Simulation summary

Compound & Symmetry & System & experiment & Theory & Remark & Result \\
\hline
Ag1 Cu1 Ni4 Sn2 & R3m, no. 160 & - & - & PBEsol & - & density of states within about 0.2 eV of the Fermi energy 0.540 states/eV per atom \\
S1 Se1 Ta1 & P-6m2, no. 187 & - & - & LDA & - & density of states within about 0.2 eV of the Fermi energy 0.787 states/eV per atom \\
Li2 Mg1 Pb1 & Fm-3m, no. 225 & - & - & PBE & - & density of states within about 0.2 eV of the Fermi energy 0.266 states/eV per atom; ⟨v_F⟩ 8.463 10⁵ m/s \\
Co2NiAg & P3m1 & -1% uniaxial strain along [0001] & - & PBEsol & - & density of states within about 0.2 eV of the Fermi energy 1.081 states/eV per atom; degree of spin polarisation around E_F -69.38 %; highest spin moment of any atom 1.666 μ_B; strain energy 1.014 meV atom⁻¹; uniaxial stress (+ tensile, − compressive) -2.612 GPa \\
Heusler TiCo2Sn & - & - & ordered moment = 1.03 μB (for Co, Moment per Co) & r2SCAN & - & density of states within about 0.2 eV of the Fermi energy 0.209 states/eV per atom; ⟨v_F⟩ 4.531 10⁵ m/s; degree of spin polarisation around E_F 98.88 %; highest spin moment of any atom 1.240 μ_B \\
ordered In0.5Ga0.5FeO3 & P-3m1, no. 164 & +1.5% biaxial strain in the (10-10) plane, other dimensions held & - & PBE & doubtful & density of states within about 0.2 eV of the Fermi energy 0.545 states/eV per atom; degree of spin polarisation around E_F 30.81 % \\
Pd2SeTe & P-6m2 & +2% biaxial strain in the (11-20) plane & - & PBE & - & density of states within about 0.2 eV of the Fermi energy 0.531 states/eV per atom; strain energy 3.346 meV atom⁻¹; mean in-plane stress σ_∥ (positive = tensile) 1.363 GPa \\
MnHg2Ga2 & Fmmm & -1.2% biaxial strain in the (001) plane & - & PBEsol & not the ground state & density of states within about 0.2 eV of the Fermi energy 0.526 states/eV per atom; degree of spin polarisation around E_F -88.66 %; highest spin moment of any atom 1.251 μ_B; strain energy 3.472 meV atom⁻¹; mean in-plane stress σ_∥ (positive = tensile) -2.296 GPa \\
Cr1 P8 V1 & C2, no. 5 & - & - & TPSS & - & density of states within about 0.2 eV of the Fermi energy 0.306 states/eV per atom \\
Ga4 N3 P1 & P3m1, no. 156 & - & - & r2SCAN & - & density of states within about 0.2 eV of the Fermi energy 0.044 states/eV per atom \\
Pb1 Si1 & P63mc, no. 186 & - & - & r2SCAN & - & density of states within about 0.2 eV of the Fermi energy 0.046 states/eV per atom \\
ThPd2Si2 & I4/mmm & - & - & AM05 & - & density of states within about 0.2 eV of the Fermi energy 0.449 states/eV per atom \\